{"formula": "RhCu2Al6", "sg": "C2/m", "xc": "GGA-PBE", "ΔEf [eV atom⁻¹]": -0.27}
{"formula": "BAlN₂", "sg": "C2", "xc": "SevenNet-0 (machine-learned potential)", "ΔEf [eV atom⁻¹]": -1.13}
{"formula": "molybdenum rhenium telluride (MoReTe₄)", "sg": "P-6m2", "xc": "r²SCAN", "remark": "doubtful: it includes the strain energy of another functional's geometry", "ΔEf [eV atom⁻¹]": -0.04}
{"formula": "chromium iron carbide (Cr₃Fe₃C)", "sg": "Fd-3m", "xc": "GGA-PBE", "ΔEf [eV atom⁻¹]": 0.07}
{"formula": "ordered PbGe₀.₅Si₀.₅O₄", "sg": "Pm", "xc": "GGA-PBEsol", "ΔEf [eV atom⁻¹]": -1.46}
{"formula": "InBNP", "sg": "R3m", "xc": "r²SCAN", "remark": "doubtful: it includes the strain energy of another functional's geometry", "ΔEf [eV atom⁻¹]": -0.28}
{"formula": "HfTiO4", "sg": "P21/m", "xc": "SevenNet-l3i5 (machine-learned potential)", "ΔEf [eV atom⁻¹]": -3.23, "experimental value": "HfTiO4 (orthorhombic alpha-PbO2 type, disordered, Pbcn): formation enthalpy = -2034 kJ/mol (powder, 298 K, oxide-melt solution calorimetry with tabulated oxide enthalpies)"}
{"formula": "molybdenum phosphide (Mo₃P)", "sg": "I-42m", "xc": "GGA-PBEsol", "ΔEf [eV atom⁻¹]": -0.42}